wurtzite GaP (P63mc), (11-20) surface, 7.8 Å film | HSE06@PBE | computed lowest direct bandgap: 2.655 eV [experiment: GaP (P63mc): band gap = 2.19 eV (nanostructure, film, 10 K, photoluminescence excitation)]
monoclinic magnesium metasilicate (C2/m), (100)-oriented surface, 20.7 Å film | HSE06@PBE | E_vac − E_CBM: 2.8 eV
hexagonal As3 N1 Si3 (P63/m), (0001)-oriented surface, 7.7 Å film | GGA-PBEsol | surface energy: 0.4 J m-2
rhombohedral S1 Se1 W1 (R3m), freestanding sheet, 1 layer | PBE+D3(BJ) (remark: doubtful) | ionization energy: 5.7 eV
CdZnIn4O8 (F-43m) | GGA-PBE | computed maximum gap around the Fermi energy: 0.988 eV | computed energy separation between the highest filled and lowest empty states: 0.988 eV
monoclinic Se1 Te1 (C2) | GGA-PBEsol | minimum interatomic distance: 2.664 Å
ScInSi2O7 (C2), neutral O vacancy (site 3 of 4), 33-atom cell | r²SCAN | average outward breathing displacement of the defect's nearest neighbours: -0.329 Å | largest displacement of a host atom: 0.330 Å
InGa2Sb3 (Cm), (010) surface, 13.5 Å film | GGA-PBE | ionization energy: 4.5 eV
trigonal In3 N1 P2 (P3m1), (11-20)-oriented surface, 7.9 Å film | GGA-PBEsol | computed band gap: 0.7 eV
orthorhombic Ge1 Si5 (Imm2), (010)-oriented surface, 11.6 Å film, hydrogen-capped | GGA-PBE | ionization energy: 4.6 eV
Al5P4As (I-4), (100) surface, 8.7 Å film | GGA-PBEsol | ionization energy: 5.3 eV
NaCl-type lanthanum monoselenide | GGA-PBE | density of states N(E) averaged over approximately E_F ± 0.2 eV: 0.614 states/eV per atom | average band velocity magnitude at E_F: 6.767 10⁵ m/s
monoclinic ordered LaBr2.5Cl0.5 (Pm) | GGA-PBEsol | transverse sound velocity v_t of the polycrystalline aggregate: 1.819 km/s | Debye temperature (elastic): 195.2 K
orthorhombic C1 Ge2 Si2 Sn1 (Imm2), (100)-oriented surface, 5.4 Å film | GGA-PBE | electron work function: 4.6 eV
ZrTiN2 (P4/mmm), (110) surface, 4.5 Å film | GGA-PBEsol | surface energy: 1.6 J m-2
hexagonal Nb1 O4 W1 (P-6m2), neutral niobium interstitial (Nb_i), 24-atom cell | r²SCAN+rVV10 | density of states N(E) averaged over approximately E_F ± 0.4 eV: 0.219 states/eV per atom